Calculated properties

| Compound | Symmetry | Case | lab value | Functional | Remark | Result |
|---|---|---|---|---|---|---|
| monoclinic LiH3NI | P21 | - | - | LDA | doubtful: it includes the strain energy of another functional's geometry | ΔEf -0.89 eV atom⁻¹ |
| triclinic C10H14O4Pt | P-1 | -2.4% (001) biaxial strain | C10H14O4Pt (P-1): a = 5.724, b = 7.075, c = 7.942 Å (single crystal, 200 K, single-crystal X-ray diffraction, on the paper's own axes) | HSE06+D3 | - | lattice parameter a 5.650 angstrom; cell parameter along the b axis 6.722 angstrom; length of lattice vector c 7.939 angstrom; mass density 2.495 g/cm³; ⟨dNN⟩ 1.170 angstrom; shortest Pt nearest-neighbour distance 1.975 angstrom |
| cubic Ru3Ge | Pm-3m | - | - | PBEsol+DMFT | - | largest long-lived d-shell local moment in the paramagnetic state 0.359 Bohr magnetons; largest instantaneous d-shell magnetic moment 1.596 Bohr magnetons; m*/m_band 1.402 |
| orthorhombic FeCo2Ru5 | Cmmm | constrained to the FeCo2Ni5 lattice | - | PBEsol | - | DOS within ~0.2 eV of EF 0.868 states/eV per atom |
| orthorhombic ZnInGaSnN4 | Aem2 | ordering with Cm symmetry, 100% of pairs unlike | - | PET-OMat-S (machine-learned potential) | - | isotropic shear modulus μ (Hill approximation) 70.23 GPa; VRH-averaged elastic modulus E 179.6 GPa; highest Γ-point phonon frequency of the simulation cell 618.8 1/cm; ΔE vs. Pm order -36.64 meV/atom; Hill-averaged Poisson ratio 0.278; longitudinal wave speed cL in a polycrystal 5.999 km s⁻¹ |
| carbon dioxide-III | Cmce | at p = 0.5 GPa | - | rVV10 | - | CBM effective mass 0.72 m_0 |
| tetragonal Mn3Fe7Co2Pd2 | P4mm | constrained to the Mn3Fe7Pt2Pd2 lattice | - | PBEsol | doubtful: the cells may be in different spin or electronic states, so their differences needn't come from the stated change | magnetic moment 2.23 μ_B/atom |
| monoclinic Lu2Br5 | P21/m | - | - | r2SCAN+SOC | doubtful: the average over energy may be far from the value at the Fermi level itself, and can even change the other way | DOS within ~0.4 eV of EF 0.362 states/eV per atom |
| NbNi3 | P63/mmc | - | - | SevenNet-l3i5 (machine-learned potential) | - | K0 205 GPa |
| triclinic InGa3Al2As2Sb4 | P1 | - | - | HSE06 | - | longest Ga–neighbour distance in the first coordination sphere 2.682 angstrom |
| tetragonal CsRbPdH4 | I-4m2 | - | - | PBEsol | - | CBM effective mass 0.73 m_0 |
| tetragonal lithium superoxide | P42/mnm | - | - | r²SCAN | - | mass density 2.257 g/cm³; ⟨dNN⟩ 1.559 angstrom; lattice parameter a 3.876 angstrom; length of lattice vector c 3.814 angstrom; minimum nearest-neighbour distance for Li 2.019 angstrom |
| monoclinic C6H14Cl4CoP2 | P21/c | - | - | SevenNet-0+D3(BJ) (machine-learned potential) | - | V/N 11.2 Å³ per atom |
| vanadium trichloride | - | 2D sheet | - | LDA+U | - | magnetic moment 0.50 μ_B/atom |
| hexagonal Cr2MoVN4 | P-6m2 | ε_biax = -2.25% in the (0001) plane, all other strains zero | - | MACE-MPA-0 (machine-learned potential) | - | ΔE vs. the undeformed cell 20.51 meV/atom; mean in-plane stress σ∥ (positive = tensile) -17.52 GPa |
| tetragonal MnSiAl2 | I4/mmm | - | - | PBEsol+SOC | - | DOS within ~0.2 eV of EF 0.533 states/eV per atom; maximum atom-resolved spin moment 2.188 Bohr magnetons; largest absolute orbital contribution to an atom's magnetic moment 0.003 Bohr magnetons |
| tetragonal TiPd | P4/nmm | - | - | WC | doubtful: it includes the strain energy of another functional's geometry | ΔEf -0.54 eV atom⁻¹ |
| orthorhombic Sc5AsBi4 | Immm | - | - | PET-OMat-S (machine-learned potential) | - | isotropic shear modulus μ (Hill approximation) 29.98 GPa; VRH-averaged elastic modulus E 77.29 GPa; Hill-averaged Poisson ratio 0.289; longitudinal wave speed cL in a polycrystal 3.739 km s⁻¹; polycrystalline transverse sound velocity 2.037 km s⁻¹; θD from the mean sound velocity 228.0 K |
| BaGa4O7 | Pmn21 | +0.5% biaxial strain in the (001) plane | - | HSE06 | - | computed VBM–CBM gap 4.64 eV |
| tetragonal Mn2CoGe | P4/mmm | - | - | HSE06 | doubtful: it relaxed to a cell whose proportions differ from the given one's by over 8% | computed VBM–CBM gap 0.00 eV |
| tetragonal YCu2O4 | I41/a | +3% (001) biaxial strain | - | PBEsol+DMFT | - | largest long-lived d-shell local moment in the paramagnetic state 0.331 Bohr magnetons; largest instantaneous d-shell magnetic moment 0.864 Bohr magnetons; m*/m_band 2.178 |
| hexagonal PdPtGe | P63mc | - | - | SCAN | doubtful: it includes the strain energy of another functional's geometry | ΔEf -0.56 eV atom⁻¹ |
| rhombohedral La3In3ZrTe8 | R-3m | constrained to the Y3In3ZrTe8 lattice | - | PBEsol | - | K0 34 GPa |
| tetragonal NbAu4 | I4/mmm | - | - | r²SCAN | - | lattice parameter a 2.926 angstrom; length of lattice vector c 20.43 angstrom; mass density 16.72 g/cm³; ⟨dNN⟩ 2.888 angstrom |